DFT results

With r²SCAN, we obtain for Cu2AlGaO4 (P-3m1) (1 + 1 superlattice) (remark: doubtful: two programs disagree under PBEsol) a lattice thermal conductivity along the c axis at 300 K of 50.47 W/(m K). Calculations on chalcopyrite CuInSe2 (I-42d) with PBEsol (remark: doubtful) yield a lattice thermal conductivity along the c axis at 300 K of 7.568 W/(m K). In the lab, CuInSe2 (I-42d) shows a thermal conductivity of 4.6 W/(m K) (300 K). Calculations on stannite Cu₂HgS₄Sn with PBEsol (remark: doubtful) yield a lattice thermal conductivity along the c axis at 300 K of 1.972 W/(m K). With r²SCAN, we obtain for Ge₄PbSi₃ (P3m1, No. 156) (remark: doubtful; metallic, and in good metals electrons carry most of the heat; the lattice part leaves out scattering by electrons, so may be too high) a lattice thermal conductivity along the c axis at 300 K of 4.570 W/(m K).